Calculated properties

Crystal; Symmetry; Case; Functional; Remark; Result; experiment
(0 0 1) NaCl-type barium monoselenide surface; -; thickness t = 13.3 Å; DFT-PBE; -; ionization potential (IP) 4.24 eV; BaSe (cubic, Fm-3m): ionisation energy 4.7 eV (298 K, photoelectric threshold)
CdSnO3; C2/m; -; DFT-HSE06; -; calculated Eg 2.39 eV; CdSnO3 (Pnma): band gap 3.0 eV (powder)
InSb3Te6; Cm; -; HSEsol; -; calculated Eg 0.00 eV; -
1T-stannic selenide; P-3m1; two-dimensional (2D) nanosheet, N = 3 layers; DFT (LDA); -; conduction band minimum below the vacuum level 5.51 eV; SnSe2 (P-3m1): electron affinity 5.18 eV (n-type)
Ge3SSeTe; P3m1; neutral Te vacancy (V_Te), 24-site supercell; DFT-PBEsol; -; "average nearest-neighbor outward relaxation at the defect site -0.153 Å; largest displacement of a host atom 0.544 Å"; -
PtSeTe; P3m1; Br-on-Se substitution (Br_Se), substitution level 1/9; DFT-PBE; doubtful: it includes the strain energy of another functional's geometry; substitution energy E_sub 0.32 eV; -
SnSi5C6; P3m1; -; PET-OMat-S (machine-learned potential); -; compression modulus 184 GPa; -
(0 1 0) Mg2ZnO3 surface; Immm; thickness t = 6.4 Å; DFT-PBE; -; calculated Eg 2.32 eV; -
cubic strontium tin oxide; -; -; DFT-PBE; -; highest phonon frequency at q = 0 for the cell used in the calculation 777.8 cm-1; -
CdZnP2S6; C2; two-dimensional (2D) nanosheet, 1L; PBE+D3(BJ); -; conduction band minimum below the vacuum level 3.96 eV; -
Th3Al2; P4/mbm; neutral native Th interstitial (Th_i), 30-site supercell; DFT-PBEsol; -; DOS near EF (about ±0.4 eV) 1.052 states/eV per atom; -
(11-20) MgZr surface; R-3m; thickness t = 7.6 Å; DFT (LDA); doubtful: it includes the strain energy of another functional's geometry; surface energy per unit area 1.48 J m-2; -
(0 0 1) W3GeSi5 surface; C2; thickness t = 19.9 Å; LAK; -; work function 4.18 eV; -
rhombohedral K2Sn2O3; -; Ga-on-Sn substitution (Ga_Sn), substitution level 1/8; AM05; doubtful: the moment doesn't fit the electron count, so bands are partly filled on this k-mesh; "total spin magnetic moment of the cell 0.750 μB; maximum atom-resolved spin moment 0.364 μB"; -
aluminium (Al); -; (3 1 1) surface plane, thickness t = 10.9 Å; PW91; doubtful: it includes the strain energy of another functional's geometry; surface energy per unit area 0.91 J m-2; Al (fcc, Fm-3m): mean surface energy 1.1 J/m²
GaAl3PAs3; Pm; -; GW (G₀W₀@PBE); -; calculated Eg 2.03 eV; -
Sn3S2Se4; R3; -; DFT (LDA); -; calculated Eg 0.42 eV; -
InAu3O2; R-3m; -; DFT-PBEsol; -; mean atomic volume 18.9 A^3/atom; -
(1 1 0) TiWRh2 surface; P4/mmm; thickness t = 9.8 Å; DFT-PBEsol; -; "mean nearest-neighbour distance 2.599 Å; separation of the film's two opposite outermost atomic planes 8.365 Å; shortest interatomic contact 2.498 Å"; -
RhAl3; P4/mmm; -; rev-vdW-DF2; -; DOS near EF (about ±0.4 eV) 0.398 states/eV per atom; -
antimonyl bromide (SbOBr); P4/nmm; two-dimensional (2D) nanosheet, 1L; DFT-HSE06; -; conduction band minimum below the vacuum level 4.79 eV; -
ε-cobalt monosilicide; -; Bi-on-Si substitution (Bi_Si), substitution level 1/16; DFT-PBEsol; doubtful: it includes the strain energy of another functional's geometry; substitution energy E_sub 5.05 eV; -
Ti2TaNbSi8; C222; -; PET-OMat-S (machine-learned potential); -; formation energy from the elements -0.54 eV per atom; -
indium monobismuthide (InBi); P4/nmm; (1 0 0) surface plane, thickness t = 12.2 Å; WC; -; work function 4.09 eV; -